At the DFT (r2SCAN) level, MgGeTeO6 (P4_2nm) shows a bulk modulus of 198 GPa.
At the DFT (r2SCAN) level, TaOBr3 (P4_2/mnm) shows a bulk modulus of 19 GPa.
At the DFT (r2SCAN) level, NbCoPb (F-43m) shows a bulk modulus of 157 GPa.
According to DFT (r2SCAN), AgCu2PSe4 (I-42m) has a bulk modulus of 64 GPa.
At the DFT (r2SCAN) level, SrIr2As2 (I4/mmm) shows a bulk modulus of 99 GPa.
According to DFT (PBEsol), Mg5Al14Si5P24 (P1) has a bulk modulus of 82 GPa.
According to DFT (r2SCAN), MgSn3Sb3As (P4mm) has a bulk modulus of 43 GPa.
According to DFT (r2SCAN), Li2MgSiTe4 (I-4) has a bulk modulus of 28 GPa.
At the r²SCAN+rVV10 level, Pb3CdS4 (Pm-3m) shows a bulk modulus of 63 GPa.
At the DFT (r2SCAN) level, In6SnO7(OH)7 (P1) shows a bulk modulus of 130 GPa.
At the DFT (r2SCAN) level, CdSc2O4 (Fd-3m) shows a bulk modulus of 156 GPa.
According to r²SCAN+U, beta-CrPO4 (Cmcm) has a bulk modulus of 133 GPa.
At the DFT (r2SCAN) level, KNa3Li4(O2)4 (P-3m1) shows a bulk modulus of 65 GPa.
At the DFT (r2SCAN) level, CrNiAs2 (P-3m1) shows a bulk modulus of 110 GPa.
According to DFT (r2SCAN), NbBe2C2 (P-3m1) has a bulk modulus of 252 GPa.
At the r²SCAN+U level, MnAl2O4 (P4122) shows a bulk modulus of 210 GPa. When MnAl2O4 (Fd-3m) is measured, the bulk modulus is 200 GPa (single crystal, Brillouin scattering).
At the DFT (r2SCAN) level, YZr2N3 (P4/nmm) shows a bulk modulus of 222 GPa.
According to DFT (r2SCAN), Nb5MoInSn (Pmm2) has a bulk modulus of 174 GPa.
At the DFT (PBEsol) level, Sc6RuSe2 (P-62m) shows a bulk modulus of 85 GPa.
At the DFT (r2SCAN) level, half-Heusler TaFeSb (F-43m) shows a bulk modulus of 190 GPa.
At the DFT (r2SCAN) level, YBeSi (P-6m2) shows a bulk modulus of 98 GPa.
According to DFT (r2SCAN), Mg4Hf11N16 (I4/mmm) has a bulk modulus of 239 GPa.
At the DFT (r2SCAN) level, Lu2ScGaO6 (P2_1/c) shows a bulk modulus of 194 GPa.
According to DFT (r2SCAN), ScRu2Si2 (I4/mmm) has a bulk modulus of 175 GPa.